DFT results

| formula | symmetry | system | method | average volume per atom [Å³ per atom] | observed |
|---|---|---|---|---|---|
| Ag2CdGeSe3Te | Cm | - | PET-OMat-S (machine-learned potential) | 28.7 | - |
| monoclinic AlGa₃P₃Sb | Pm, #6 | - | GGA-PBEsol | 22.1 | - |
| orthorhombic AlTa₅ | Cmmm, #65 | - | r2SCAN+SOC | 17.6 | - |
| orthorhombic Cd₂HgMg₂Se₅ | Imm2, #44 | - | GGA-PBEsol | 27.4 | - |
| hexagonal Ni₂TeY₂ | P6̄m2, #187 | ε_biax = +1% in the (0001) plane | GGA-PBEsol | 21.7 | - |
| Ge2BiGaTe5 | Cm | - | HSE | 33.0 | - |
| tetragonal CaF₄Pb | I4₁/amd, #141 | - | r2SCAN+rVV10+SOC | 15.1 | - |
| In6PSb5 | C222 | - | r²SCAN | 33.4 | - |
| orthorhombic KLaO₆Sn₂ | Imm2, #44 | - | HSE | 13.3 | - |
| SrRh2As2 | I4/mmm | - | BLYP | 21.9 | - |
| rhombohedral MgO (magnesium monoxide) | R3m, #160 | - | r2SCAN+rVV10 | 11.8 | MgO (Fm-3m): volume 9.35 Å³/atom (300 K, diffraction) |
| orthorhombic CaN₆ | Fddd, #70 | - | optPBE-vdW | 13.5 | - |
| monoclinic LaMg₂O₆Ta | C2/m, #12 | - | MACE-MPA-0 (machine-learned potential) | 13.9 | - |
| triclinic As₃Mg₂PPbSn | P1, #1 | - | HSE | 27.7 | - |
| rhombohedral CuS₂Sc | R3m, #160 | - | r²SCAN | 18.5 | CuS2Sc (P3m1): volume 18.40 Å³/atom (diffraction) |
| monoclinic C₂Hf₂NbTi | Pm, #6 | - | GGA-PBEsol | 14.6 | - |
| FeIn | P6/mmm | - | GGA-PBEsol | 17.4 | - |
| tetragonal Mg₄PdRh | P4/mmm, #123 | - | PET-OMAD-S (machine-learned potential) | 17.1 | - |
| triclinic HfS₂Se₆TiZr₂ | P1, #1 | - | PET-OMat-S+D3(BJ) (machine-learned potential) | 22.9 | - |
| rhombohedral BGa₃InSb₅ | R3m, #160 | - | r²SCAN | 27.9 | - |
| rhombohedral S₃SnZn | R3̄, #148 | - | r2SCAN+D3(BJ) | 21.2 | - |
| cubic C₄Hf₃Zr | Pm3̄m, #221 | - | HSE03 | 12.6 | - |
| PtB | Cmcm | - | TM | 10.6 | PtB (P63/mmc): volume 9.91 Å³/atom (diffraction) |
| tetragonal As₄CdMgPb₂ | I4̄, #82 | - | GGA-PBEsol | 29.2 | - |